Calculations on CdTe (No. 136) with r2SCAN meta-GGA (remark: doubtful: two programs disagree under PBEsol) yield a mean electronic relative permittivity of 6.961 and a long-wavelength refractive index (mean over directions) of 2.638. In the lab, CdTe (F-43m) shows an electronic permittivity of 7.1 and a refractive index of 2.69 (single crystal, typical value). With N12, we obtain for Sc2InYN4 (No. 10) (remark: doubtful) a mean electronic relative permittivity of 10.59 and a long-wavelength refractive index (mean over directions) of 3.254. With r2SCAN+D3(BJ), we obtain for AgGaGeO4 (No. 82) a mean electronic relative permittivity of 3.356 and a long-wavelength refractive index (mean over directions) of 1.832. With DFT (PBEsol), we obtain for BaLuO6Br (P312) (remark: doubtful) a mean electronic relative permittivity of 4.100 and a long-wavelength refractive index (mean over directions) of 2.025. Calculations on Na2YAgBr6 (No. 146) with r2SCAN meta-GGA yield a mean electronic relative permittivity of 3.057, a long-wavelength refractive index (mean over directions) of 1.748 and a birefringence (extraordinary less ordinary index) of -0.106. With AM05, we obtain for rock salt CaO a mean electronic relative permittivity of 3.843, a long-wavelength refractive index (mean over directions) of 1.960 and a birefringence (extraordinary less ordinary index) of 0.000. Experiment gives it an electronic permittivity of 3.28 (square of refractive index, labelled sodium D line) and a refractive index of 1.84 (lime, average index). Calculations on Sr3As2 (No. 164) with DFT (PBEsol) (remark: doubtful) yield a mean electronic relative permittivity of 8.897 and a long-wavelength refractive index (mean over directions) of 2.983. With DFT (PBEsol), we obtain for Rb2CuAgZn2Se4 (C2/m) a mean electronic relative permittivity of 5.826 and a long-wavelength refractive index (mean over directions) of 2.414. With r2SCAN meta-GGA, we obtain for BaSr3Mg2As4 (No. 8) a mean electronic relative permittivity of 7.607 and a long-wavelength refractive index (mean over directions) of 2.758. With DFT (PBEsol), we obtain for Cs2CaCdP2 (No. 115) (remark: doubtful) a mean electronic relative permittivity of 7.454, a mean lattice thermal conductivity at 300 K of 1.362 W/(m K), a lattice thermal conductivity across the c axis at 300 K of 1.680 W/(m K), a lattice thermal conductivity along the c axis at 300 K of 0.727 W/(m K), a mean lattice thermal conductivity at 300 K with a single isotope of each element of 1.368 W/(m K) and a long-wavelength refractive index (mean over directions) of 2.730. With HLE16, we obtain for rhombohedral silver fulminate (AgNCO) (external pressure of 12 GPa) a mean electronic relative permittivity of 3.431, a long-wavelength refractive index (mean over directions) of 1.852 and a birefringence (extraordinary less ordinary index) of 0.492. Calculations on ZnLa2SiO6 (R-3) with EV93 yield a mean electronic relative permittivity of 4.835, a long-wavelength refractive index (mean over directions) of 2.199 and a birefringence (extraordinary less ordinary index) of -0.032. Calculations on In3GaAl2N6 (No. 156) with r2SCAN+D3(BJ)-ATM (remark: doubtful) yield a mean electronic relative permittivity of 6.061 and a long-wavelength refractive index (mean over directions) of 2.462. With r2SCAN meta-GGA, we obtain for CsLi2Bi (No. 59) (remark: doubtful) a mean electronic relative permittivity of 6.451 and a long-wavelength refractive index (mean over directions) of 2.540. With DFT (PBEsol), we obtain for TlIn4IBr4 (No. 44) (remark: doubtful) a mean electronic relative permittivity of 7.281 and a long-wavelength refractive index (mean over directions) of 2.698. With DFT (PBEsol), we obtain for CsK2Cu3As2 (No. 166) (external pressure of 2 GPa) (remark: doubtful) a mean electronic relative permittivity of 9.134 and a long-wavelength refractive index (mean over directions) of 3.022. Calculations on Al3BP3As (No. 25) (under biaxial strain of +1.5% in the (001) plane, other dimensions fixed) with r2SCAN meta-GGA (remark: doubtful) yield a mean electronic relative permittivity of 8.578 and a long-wavelength refractive index (mean over directions) of 2.929. Calculations on Si7Ge5P16 (No. 1) with DFT (PBEsol) (remark: doubtful) yield a mean electronic relative permittivity of 17.56 and a long-wavelength refractive index (mean over directions) of 4.190. Calculations on SnPbCl4 (No. 2) with r2SCAN meta-GGA yield a mean electronic relative permittivity of 4.024 and a long-wavelength refractive index (mean over directions) of 2.006. Calculations on Mg2SnGeO6 (C2/m) with r2SCAN+D3(BJ) yield a mean electronic relative permittivity of 3.719 and a long-wavelength refractive index (mean over directions) of 1.928. With DFT (PBEsol), we obtain for Ba4BiCl5 (No. 71) (remark: doubtful) a mean electronic relative permittivity of 4.471 and a long-wavelength refractive index (mean over directions) of 2.114. With AM05, we obtain for Ba2CuO2F (No. 166) a mean electronic relative permittivity of 3.630, a long-wavelength refractive index (mean over directions) of 1.905 and a birefringence (extraordinary less ordinary index) of -0.124. Calculations on MgZnY4O8 (F-43m) with DFT (PBEsol) yield a mean electronic relative permittivity of 4.006, a long-wavelength refractive index (mean over directions) of 2.002 and a birefringence (extraordinary less ordinary index) of 0.000. Calculations on K2AlGaS4 (No. 5) with AK13 yield a mean electronic relative permittivity of 2.987 and a long-wavelength refractive index (mean over directions) of 1.728. Calculations on CdMgSSe (No. 6) with DFT (PBEsol) yield a mean electronic relative permittivity of 5.487 and a long-wavelength refractive index (mean over directions) of 2.342. With r2SCAN meta-GGA, we obtain for Li2CdSiSe2Te2 (No. 42) a mean electronic relative permittivity of 5.854 and a long-wavelength refractive index (mean over directions) of 2.420. Calculations on BaSr5Si2O10 (No. 42) (-1.2% (001) biaxial strain) with SOGGA11 yield a mean electronic relative permittivity of 3.555 and a long-wavelength refractive index (mean over directions) of 1.885. Calculations on Zn2AlBiO6 (No. 146) (-1% (11-20) biaxial strain) with DFT (PBEsol) (remark: doubtful) yield a mean electronic relative permittivity of 5.764 and a long-wavelength refractive index (mean over directions) of 2.401. Calculations on Ag3InGa2S6 (C2/m) with r2SCAN+D3(BJ)-ATM yield a mean electronic relative permittivity of 7.004 and a long-wavelength refractive index (mean over directions) of 2.646. With DFT (PBEsol), we obtain for Na3Ca3P2Sb (No. 189) (at the lattice parameters of Na3Sr3P2Sb) (remark: doubtful) a mean electronic relative permittivity of 9.271 and a long-wavelength refractive index (mean over directions) of 3.045. Calculations on LaYO2F2 (No. 99) with r2SCAN+D3(BJ) yield a mean electronic relative permittivity of 3.319, a long-wavelength refractive index (mean over directions) of 1.822 and a birefringence (extraordinary less ordinary index) of -0.114. With AM05, we obtain for CuAl3P2Se2 (No. 115) (+1% (001) biaxial strain) (remark: doubtful) a mean electronic relative permittivity of 8.138 and a long-wavelength refractive index (mean over directions) of 2.853.